DFT results

Crystal & Symmetry & Case & Method & Remark & Result & experiment \\
\hline
tetragonal AuHfPSi & P4/nmm & - & PET-OMAD-S (machine-learned potential) & - & formation energy per atom -0.52 eV atom⁻¹ & - \\
IrCo2Ag & P4/mmm & - & PBE & - & calculated density 12.72 g/cc; average distance from each atom to its closest neighbor 2.654 Å; unit cell dimension a 3.881 Å; unit-cell parameter c 3.622 Å; mean bond length between the Ir site and its 12 nearest neighbours 2.684 Å & - \\
Sc3Al2BN6 & P3m1 & - & AM05 & - & mh* (harmonic average over directions) 1.798 m_e & - \\
Ga2AlAs3 & Imm2 & -1% biaxial strain in the (001) plane & HSE06@PBE & - & calculated energy gap 1.78 eV & - \\
hexagonal tantalum nitride & P6₃mc & - & rSCAN & - & N(E) within ~0.2 eV of EF 0.194 states/eV per atom & - \\
tetragonal Si₂Th₃ & P4/mbm & (100)-plane biaxial strain: +2%, cell clamped out of plane & PBEsol & without LO-TO splitting & maximum zone-center phonon frequency (no LO-TO splitting) 320 cm⁻¹ & - \\
WMoTe4 & - & sheet, +1.5% uniaxial strain along a shortest lattice vector & PBE & - & calculated minimum direct energy gap 1.020 eV & - \\
trigonal zinc sulfide & P3m1 & - & PBE & - & average volume per atom 20.2 Å^3/atom & ZnS (4-layer polytype, P63mc): volume = 19.81 Å³/atom (diffraction) \\